Computed values

According to PET-OMat-S (machine-learned potential), C40 NbSi2 (P6422) has a cell volume per atom of 14.8 Å³/atom. Experimentally, it has a volume of 14.60 Å³/atom (diffraction).
At the DFT (PBEsol) level, the neutral point defect V_K in rhombohedral Cd4KP3 (No. 166) (-3% biaxial strain in the (0001) plane, 32-atom supercell) shows an average outward breathing displacement of the defect's nearest neighbours of -0.034 angstrom and a largest displacement of a host atom of 0.123 angstrom.
According to DFT (PBEsol), the (110) c-boron nitride surface (14.0-Å-thick slab) has a calculated band gap of 2.43 eV. As measured, bulk BN (cubic, F-43m) has a band gap of 6.4 eV.
At the DFT (PBE) level, Si9Ge3N16 (P1) (remark: doubtful: it includes the strain energy of another functional's geometry) shows a mixing enthalpy with respect to P31c Ge3N4 and P31c Si3N4 of 5.469 meV per atom.
According to DFT (PBE), thortveitite-type indium germanate (No. 12) has a cell volume per atom of 13.5 Å³/atom. Measurements on it find a volume of 12.54 Å³/atom (diffraction).
At the PBE+D3(BJ) level, a sheet of InGaS2 (R3m) (3 layers) (remark: doubtful) shows an electron affinity of 4.31 eV.
According to MACE-MPA-0 (machine-learned potential), Sr3TaNb2O9 (P-3m1) has a heat of formation of -2.96 eV per atom.
According to r2SCAN+rVV10, the point defect Sn_As in antifluorite AsRh2 (1 of 8 replaced) has a N(E) within ~0.4 eV of E_F of 0.417 states/eV per atom.
At the PBE+D3(BJ) level, monoclinic ordered W0.5Mo0.5Te2 (No. 6) shows a cell length a of 6.296 angstrom, a unit-cell parameter b of 3.484 angstrom, a lattice constant c of 13.41 angstrom, a mass per unit volume of 8.938 g cm⁻³, a mean nearest-neighbour (NN) spacing of 2.738 angstrom and a lattice angle β of the conventional cell of 93.78 °.
According to DFT (PBEsol), a neutral Al vacancy (site 1 of 2) in Ga2AlAs3 (P1) (24-atom cell, from the pure elements) has an energy of formation of 3.50 eV.
At the r2SCAN meta-GGA level, the (0001) A-type scandium oxide surface (11.1-Å-thick slab) shows an ionisation energy of 7.31 eV.
According to HSE06 hybrid DFT, the (010) monoclinic Ge5SSeTe3 surface (No. 8) (6.2-Å-thick slab) has an ionisation energy of 5.28 eV.
At the PBE+D3(BJ) level, a sheet of Zr2Se3S3 (Pm) (2 layers) (remark: doubtful: the gap is so narrow that the bands may be inverted) shows an effective mass of electrons of 0.38 m_0.
According to PBE+D3(BJ), a neutral S-on-Se antisite (next to 2 Hf and 1 Zr) in HfZrS2Se2 (Pm) (24-atom cell) has a calculated largest spacing between adjacent energy levels near the Fermi level of 0.516 eV and a calculated energy gap between occupied and unoccupied states of 0.516 eV.
At the r2SCAN meta-GGA level, cubic BaCaO6TiZr (No. 216) shows a mass per unit volume of 5.177 g cm⁻³, a mean nearest-neighbour (NN) spacing of 2.154 angstrom, a cell length a of 8.089 angstrom, a Ba–neighbour distance averaged over the 12 closest atoms of 2.860 angstrom and a Ca–neighbour distance averaged over the 12 closest atoms of 2.860 angstrom.
According to r2SCAN+rVV10, SnPbZrTiO6 (R3m) has an orientationally averaged effective hole mass (harmonic average) of 0.760 m_0, a Hill shear modulus of 47.64 GPa, a VRH Young's modulus of 128.0 GPa, a single-crystal elastic constant C11 of 246.5 GPa, a single-crystal elastic constant C12 of 120.2 GPa and a single-crystal elastic constant C13 of 76.41 GPa.
According to TPSS, tetragonal thorium oxysulfide (No. 129) has a calculated minimum direct band gap of 1.134 eV. When ThOS (P4/nmm) is measured, the optical gap is 2.22 eV (at an unstated temperature, by optical absorption, on a single crystal).
At the rVV10 level, monoclinic MoS2Te2W (No. 8) shows an effective mass of electrons of 0.55 m_0.
According to DFT (PBE), a neutral P vacancy in Mg4P2Se (P4/mmm) (28-atom cell) has a N(E) within ~0.4 eV of E_F of 0.236 states/eV per atom.
At the PET-OMAD-S+D3(BJ) (machine-learned potential) level, SnGeBi4Se8 (Cm) shows a cell volume per atom of 25.8 Å³/atom.
According to PW91, the (010) surface of PtNiGe2 (Pmn21) (16.7 Å film) has a N(E) within ~0.2 eV of E_F of 0.422 states/eV per atom.
According to r2SCAN+D3(BJ), a 2D sheet of trigonal ordered GaTe0.5Se0.5 (No. 164) (4-layer stack) has an electron affinity of 3.92 eV.
At the DFT (PBEsol) level, the (010) monoclinic Al2CdSb4Sn surface (No. 8) (9.0-Å-thick slab) shows an electron affinity of 4.43 eV.
According to SCAN, monoclinic chromium(III) chloride has a highest spin magnetic moment among all atomic sites of 2.726 Bohr magnetons. As measured, CrCl3 (hexagonal) has an ordered moment of 2.7 μB (for Cr, neutron diffraction).